DFT results

When unstrained CuMnSb (F-43m) is measured, the ordered moment is 3.8 μB (single crystal, for Mn, single-crystal neutron diffraction at low temperature).
Task: estimate the DFT-PBEsol result for CuMnSb in I-4m2 (+2% biaxial strain in the (001) plane).
Answer: density of states within about 0.4 eV of the Fermi energy 0.330 states/eV per atom and max. atomic spin moment m_s 4.211 μ_B

Task: estimate the HSE03 result for a two-dimensional crystal of MoSe2 (ΔL/L_0 = +2.4% along the in-plane direction orthogonal to a shortest lattice vector, other dimensions clamped).
Answer: theoretical smallest valence-to-conduction band gap at the same k-point 1.747 eV

In the lab, Ir (Fm-3m) shows a volume of 14.15 Å³/atom (diffraction).
Q: What does DFT-PBEsol give for fcc Ir?
A: The cell volume per atom is 14.1 Å^3/atom.

Task: estimate the DFT-r2SCAN result for In4Ag3 in I4/mmm, tetragonal (+1.5% uniaxial strain parallel to [001]).
Answer: average Poisson strain -0.709 %

Task: estimate the PBE0 result for HfGeTiSiO8 in I-4m2, tetragonal (external pressure of 10 GPa).
Answer: theoretical smallest valence-to-conduction band gap at the same k-point 3.967 eV

Q: What does r2SCAN+D3(BJ) give for PtTiSSe3 in P3m1, trigonal (remark: doubtful)?
A: The density of states within about 0.2 eV of the Fermi energy is 0.187 states/eV per atom.

Q: What does AM05 give for Cs3BrI2 in C2/m, monoclinic?
A: The cell volume per atom is 46.7 Å^3/atom.

Q: What does TPSS give for Li5PS4Cl2 in Amm2, orthorhombic (-1.5% uniaxial strain parallel to [010])?
A: The effective mass of electrons is 1.22 m0.